Simulation summary

| Crystal | Symmetry | Case | Theory | Remark | Result | experiment |
|---|---|---|---|---|---|---|
| SbTaC2 | R3m | - | PBE+D3(BJ) | - | lattice constant a 3.390 Å; lattice constant c 21.84 Å; density 7.485 g/cm³; mean distance to the nearest neighbour 2.095 Å | - |
| ordered Sn0.4Si0.6C | Cm, #8 | -1.2% uniaxial strain along [010] | PBE | - | lattice constant a 10.88 Å; lattice constant b 3.245 Å; lattice constant c 8.110 Å; density 5.059 g/cm³; mean distance to the nearest neighbour 1.950 Å; shortest distance from C to its first shell of neighbours 1.874 Å | - |
| YTiZr2 | P3m1, #156 | -1.5% biaxial strain in the (0001) plane | PBE | - | lattice constant a 3.208 Å; lattice constant c 31.34 Å; density 5.691 g/cm³; mean distance to the nearest neighbour 3.067 Å; shortest distance from Zr to its first shell of neighbours 2.983 Å; longest distance from Zr to its first shell of neighbours 3.452 Å | - |
| In3BN4 | Pm | - | PBE | - | lattice constant a 5.379 Å; lattice constant b 3.400 Å; lattice constant c 5.821 Å; density 6.416 g/cm³; mean distance to the nearest neighbour 1.875 Å; β of the conventional cell 91.16 ° | - |
| Mn2Ir5CuSi2 | Pbam, #55 | - | PBE | - | lattice constant a 9.023 Å; lattice constant b 9.077 Å; lattice constant c 3.520 Å | - |
| PbSnCTe | R3m | +2% uniaxial strain along [11-20] | rev-vdW-DF2 | - | lattice constant a 3.502 Å; lattice constant c 28.10 Å; density 7.646 g/cm³; mean distance to the nearest neighbour 2.398 Å; shortest distance from Pb to its first shell of neighbours 2.409 Å; longest distance from Pb to its first shell of neighbours 2.409 Å | - |
| Na2CdHfO4 | I-4m2 | at 3 GPa | PBEsol | - | lattice constant a 4.385 Å; lattice constant c 9.980 Å; density 6.938 g/cm³; mean distance to the nearest neighbour 2.146 Å; mean distance from the Hf site to its 6 nearest neighbours 2.141 Å | - |
| LiCo6P4 | P-6m2, #187 | -2% biaxial strain in the (11-20) plane | PBE | - | lattice constant a 6.463 Å; lattice constant c 3.263 Å; density 6.696 g/cm³; mean distance to the nearest neighbour 2.229 Å; shortest distance from Co to its first shell of neighbours 2.141 Å; longest distance from Co to its first shell of neighbours 2.627 Å | - |
| AlB5P6 | Cm, #8 | - | PBE | - | lattice constant a 5.777 Å; lattice constant b 10.02 Å; lattice constant c 5.768 Å; density 2.816 g/cm³; mean distance to the nearest neighbour 2.001 Å; β of the conventional cell 109.5 ° | - |
| CoPt3Al6 | P3m1, #156 | +0.8% biaxial strain in the (0001) plane | PBEsol | - | lattice constant a 4.172 Å; lattice constant c 10.21 Å; density 8.694 g/cm³; mean distance to the nearest neighbour 2.481 Å; shortest distance from Co to its first shell of neighbours 2.391 Å; longest distance from Co to its first shell of neighbours 2.860 Å | - |
| Sc2TlP3 | P-6m2, #187 | at 5 GPa | r2SCAN | - | lattice constant a 3.758 Å; lattice constant c 9.585 Å; density 5.484 g/cm³; mean distance to the nearest neighbour 2.652 Å; mean distance from the Tl site to its 6 nearest neighbours 2.792 Å | - |
| rock-salt RbCl | Fm-3m | - | PBEsol | - | lattice constant a 6.544 Å; density 2.866 g/cm³; mean distance to the nearest neighbour 3.272 Å | a = 6.58 Å, density 2.76 g/cm³ (NaCl type) |
| WMo3Se4Te4 | P-6m2, #187 | -1% biaxial strain in the (0001) plane | rev-vdW-DF2 | - | lattice constant a 3.384 Å; lattice constant c 27.21 Å; density 7.986 g/cm³; mean distance to the nearest neighbour 2.620 Å; shortest distance from Se to its first shell of neighbours 2.549 Å; longest distance from Se to its first shell of neighbours 2.558 Å | - |
| Mn2PtNi | Pmmm, #47 | - | LDA | doubtful | lattice constant a 2.549 Å; lattice constant b 3.597 Å; lattice constant c 4.974 Å; density 13.24 g/cm³; mean distance to the nearest neighbour 2.273 Å; shortest distance from Pt to its first shell of neighbours 2.487 Å | - |
| SrAg2 | Imma, #74 | +1% biaxial strain in the (001) plane | PBE | - | lattice constant a 4.897 Å; lattice constant b 7.848 Å; lattice constant c 8.313 Å; density 6.307 g/cm³; mean distance to the nearest neighbour 3.013 Å; shortest distance from Sr to its first shell of neighbours 3.364 Å | SrAg2 (Imma): a = 4.817, b = 7.71, c = 8.263 Å (diffraction, on the paper's own axes) |
| HfZrO4 | P-4m2 | - | PBEsol | - | lattice constant a 3.569 Å; lattice constant c 5.154 Å; density 8.440 g/cm³; mean distance to the nearest neighbour 2.067 Å; shortest distance from O to its first shell of neighbours 2.062 Å; longest distance from O to its first shell of neighbours 2.073 Å | - |
| Cs2RbYF6 | Fm-3m, #225 | - | PBE | - | lattice constant a 9.798 Å; density 3.913 g/cm³; mean distance to the nearest neighbour 2.494 Å | a = 9.625 Å (diffraction) |
| ThSbTe | P4/nmm, #129 | +0.5% biaxial strain in the (001) plane | r2SCAN | - | lattice constant a 4.472 Å; lattice constant c 9.134 Å; density 8.751 g/cm³; mean distance to the nearest neighbour 3.251 Å; shortest distance from Te to its first shell of neighbours 3.312 Å; longest distance from Te to its first shell of neighbours 3.356 Å | - |
| ordered Ta1.5Nb0.5O5 | Pm, #6 | -1.2% biaxial strain in the (001) plane | PBEsol | - | lattice constant a 6.705 Å; lattice constant b 3.815 Å; lattice constant c 7.711 Å; density 6.912 g/cm³; mean distance to the nearest neighbour 1.915 Å; shortest distance from O to its first shell of neighbours 1.857 Å | - |
| AgCuAl2 | R3m, #160 | - | PBE | - | lattice constant a 2.889 Å; lattice constant c 25.87 Å; density 6.003 g/cm³; mean distance to the nearest neighbour 2.662 Å | - |
| orthorhombic zinc germanium nitride | - | +2% biaxial strain in the (001) plane | PBE | - | lattice constant a 5.621 Å; lattice constant b 6.626 Å; lattice constant c 5.202 Å; density 5.693 g/cm³; mean distance to the nearest neighbour 1.939 Å; shortest distance from Zn to its first shell of neighbours 2.073 Å | ZnGeN2 (Pna21): a = 5.45 Å (powder, neutron diffraction, on the paper's own axes) |
| TlCoAlF6 | P321, #150 | - | PBE+U | - | lattice constant a 9.341 Å; lattice constant c 5.036 Å | - |
| CaMn2SbBi | P3m1, #156 | -1.6% uniaxial strain along [11-20] | LDA | - | lattice constant a 4.237 Å; lattice constant c 7.564 Å; density 6.860 g/cm³; mean distance to the nearest neighbour 2.660 Å; shortest distance from Ca to its first shell of neighbours 3.080 Å; longest distance from Ca to its first shell of neighbours 3.154 Å | - |
| Ge6O | P-31c, #163 | - | PBEsol | - | lattice constant a 5.319 Å; lattice constant c 9.458 Å; density 6.475 g/cm³; mean distance to the nearest neighbour 2.330 Å | - |
| InVSe4 | P21/c, #14 | no spin | PBEsol | - | lattice constant a 6.289 Å; lattice constant b 6.313 Å; lattice constant c 6.313 Å; density 6.382 g/cm³; mean distance to the nearest neighbour 2.480 Å | - |
| lanthanum aluminum germanide (LaAlGe) | I41md, #109 | - | PBE | - | lattice constant a 4.370 Å; lattice constant c 14.86 Å; density 5.583 g/cm³; mean distance to the nearest neighbour 2.753 Å | a = 4.336, c = 14.828 Å (diffraction) |
| Li2NiCo3O8 | R3m, #160 | - | PBE | - | lattice constant a 5.669 Å; lattice constant c 14.11 Å; density 4.787 g/cm³; mean distance to the nearest neighbour 1.877 Å; shortest distance from Li to its first shell of neighbours 1.914 Å; longest distance from Li to its first shell of neighbours 2.034 Å | - |
| Ba2ZrTiO6 | P4/mmm, #123 | +1.6% uniaxial strain along [001] | PBEsol | - | lattice constant a 4.085 Å; lattice constant c 8.259 Å; density 6.141 g/cm³; mean distance to the nearest neighbour 2.179 Å; shortest distance from Zr to its first shell of neighbours 2.043 Å; longest distance from Zr to its first shell of neighbours 2.164 Å | - |
| 21R-silicon carbide | - | - | PBE | - | lattice constant a 3.095 Å; lattice constant c 53.14 Å; density 3.172 g/cm³; mean distance to the nearest neighbour 1.895 Å; shortest distance from C to its first shell of neighbours 1.894 Å; longest distance from C to its first shell of neighbours 1.903 Å | a = 3.073, c = 52.78 Å (21R (ccchcch stacking), hexagonal axes); SiC (phase not stated): density 3.21 g/cm³ (300 K) |
| TiSiC2 | P3m1, #156 | +1.2% biaxial strain in the (0001) plane | PBE | - | lattice constant a 3.235 Å; lattice constant c 21.24 Å; density 3.449 g/cm³; mean distance to the nearest neighbour 1.949 Å; shortest distance from Si to its first shell of neighbours 1.895 Å; longest distance from Si to its first shell of neighbours 1.963 Å | - |
| GaAlPAs | Pmm2, #25 | -1.6% uniaxial strain along [010] | PBEsol | - | lattice constant a 3.935 Å; lattice constant b 3.873 Å; lattice constant c 5.599 Å; density 3.943 g/cm³; mean distance to the nearest neighbour 2.385 Å; shortest distance from P to its first shell of neighbours 2.368 Å | - |
| TiMo2ReS8 | P3m1, #156 | +2% biaxial strain in the (0001) plane | PBE+D3(BJ) | - | lattice constant a 3.259 Å; lattice constant c 23.50 Å; density 5.243 g/cm³; mean distance to the nearest neighbour 2.413 Å; shortest distance from Re to its first shell of neighbours 2.388 Å; longest distance from Re to its first shell of neighbours 2.400 Å | - |